First-principles data

compound; symmetry; system; experiment; method; remark; result
HgF2·H2O(100); P21/c; -; -; band alignment in G0W0 (on r²SCAN's bands); -; "ionization energy (G0W0) 9.92 eV; G0W0 electron affinity of the most stable surface 5.94 eV"
MgNiIr5CdB2; Cmmm; -; -; r2SCAN; -; net spin moment 0.00 μB per atom
stannite Ag2CdGeSe4; I-42m; -; -; PBEsol; -; formation enthalpy -0.26 eV/atom
Na2Mo3Te4; P-1; -; -; r2SCAN; -; net spin moment 0.00 μB per atom
Mg5TeSe3S(11-20); R3m; -; -; r²SCAN+rVV10; -; surface formation energy 0.73 J/m^2
CsPd2As2; Pnma; -; -; r2SCAN; -; "volumetric mass density 5.70 g/cm^3; signed distance to the hull of all other phases (positive above) 98 meV per atom; atomisation energy per atom 3.39 eV/atom; electronic density of states at the Fermi level N(EF) 0.20 per eV per atom"
Hf3Ti3C2N3; Cm; dilute Cu impurity; -; PBEsol; -; "solution enthalpy ΔH_sol of copper 2.54 eV; copper solution energy E_sol at saturation 2.65 eV; relaxation volume of the Cu solute 8.9 Å³; enthalpy of solution at saturation relative to that from the pure element 0.11 eV"
BiCu7Sc6O14; R-3; -; -; r2SCAN; -; volume per atom 13.3 Å³ per atom
Zr2BS MAX phase; -; -; -; r2SCAN; -; bulk modulus B 148 GPa
indium(II) telluride; R3m; -; InTe (tetragonal TlSe-type, I4/mcm): band gap 0.4 eV (77 K, scanning tunnelling spectroscopy); QSGW with the vertex; -; "Eg (QSGW with vertex corrections) 1.22 eV; minimum vertical gap Eg,dir at the vertex-corrected QSGW level 1.22 eV"
TbY2Ni6B6C3; I4/mmm; -; -; r2SCAN; -; formation enthalpy -0.56 eV/atom
Ag3SiH2I3; P21/m; -; -; HSE06; -; calculated direct gap Eg^dir 2.13 eV
Sc3As2Te(110); I4/mmm; -; -; r2SCAN; -; vacuum work function 3.57 eV
YB3C3; Pm-3n; -; -; HSE06; -; volume per atom 7.8 Å³ per atom
Cu3HfTa3O12; R3c; -; -; r2SCAN; -; "volumetric mass density 8.32 g/cm^3; signed distance to the hull of all other phases (positive above) 95 meV per atom; atomisation energy per atom 6.42 eV/atom; electronic density of states at the Fermi level N(EF) 0.45 per eV per atom"
Cu6AuGa3Al4O14; R3; -; -; r2SCAN; -; formation enthalpy -1.92 eV/atom
Pd4Al(110); I4/m; -; -; r2SCAN; -; surface formation energy 1.73 J/m^2
SrPtSn; P-62m; -; -; PBEsol; -; "modulus of elasticity in shear 36 GPa; Young's modulus (Y) 95 GPa"
PtAlSi(112); P42/mmc; -; -; r2SCAN; -; vacuum work function 4.85 eV
NaLi4Mg4Zn6Al5Te20(101); I-4; -; -; r2SCAN; may be polar; surface formation energy 0.46 J/m^2
Rh2SnAs; P21; (102) surface; -; r²SCAN+rVV10; -; vacuum work function 4.60 eV
Mg2VS3; P-3m1; -; -; r²SCAN+rVV10; -; volume per atom 17.0 Å³ per atom
Ca3PbS4; Cmmm; -; -; G0W0@r²SCAN; -; calculated smallest vertical QP gap minus fundamental QP gap (G₀W₀ without e–h interaction) 0.09 eV
Ti4Pt4AlGe3; P-43m; -; -; r2SCAN; -; volume per atom 17.6 Å³ per atom